DFT results

Formula, Space group, System, Theory, Result, measured
MoHf2C3, #156, -, WC, heat of formation -0.03 eV atom⁻¹, -
WN, #221, -, r2SCAN, volume per atom 11.6 Å^3/atom, WN (P-6m2): volume = 10.23 Å³/atom (diffraction)
LuBrI2, #11, (010) plane strained biaxially by -0.75%, r²SCAN+D3(BJ), frequency of the lowest Γ-point optical mode (negative values denote imaginary frequencies) 31.94 cm^-1, -
ZnSbAs, #156, -, r²SCAN+D4, "near-Fermi-level density of states (DOS, window half-width ≈ 0.2 eV) 0.363 states/eV per atom; average Fermi velocity 9.448 10⁵ m/s", -